* Hf1 Nb2 Si8 V1 (Imm2): MACE-MPA-0 (machine-learned potential) bulk modulus 159 GPa
* ordered SnSe₀.₂₅Te₀.₇₅ (P4/mmm), lattice fixed to that of Pb₄SeTe₃: GGA-PBEsol bulk modulus 34 GPa
* Ge1 N8 Si2 Sn3 (Pm): SevenNet-0 (machine-learned potential) bulk modulus 137 GPa
* Cd4 Hf1 O8 Sn1 (P2/m): MACE-MPA-0 (machine-learned potential) bulk modulus 132 GPa
* Bi2 Ga1 Tl1 (P4̄m2): MACE-MPA-0 (machine-learned potential) (remark: doubtful) bulk modulus 34 GPa
* gray arsenic: LDA bulk modulus 60 GPa; vs measured: bulk modulus = 41.2 GPa (single crystal, single-crystal X-ray diffraction in helium at room temperature)
* ordered CoAl₀.₅Ga₀.₅ (Fm3̄m): GGA-PBEsol bulk modulus 199 GPa
* CdS (Cmcm), on the lattice of MnS: GGA-PBEsol bulk modulus 96 GPa; vs measured: unstrained CdS (hexagonal, P63mc): bulk modulus = 61.4 GPa (single crystal, 293 K, Reuss value from single-crystal elastic constants)
* Si4 Ti1 W1 (F222): PET-MAD-S 1.6 (machine-learned potential) bulk modulus 172 GPa
* fcc copper: GGA-PBEsol bulk modulus 166 GPa; vs measured: bulk modulus = 140 GPa (293 K, soft)
* Cd1 O6 Sn2 Zn1 (R3): MACE-MPA-0 (machine-learned potential) bulk modulus 129 GPa
* ordered In₀.₇₅Al₀.₂₅P (P3m1): SevenNet-l3i5+D3(BJ) (machine-learned potential) bulk modulus 64 GPa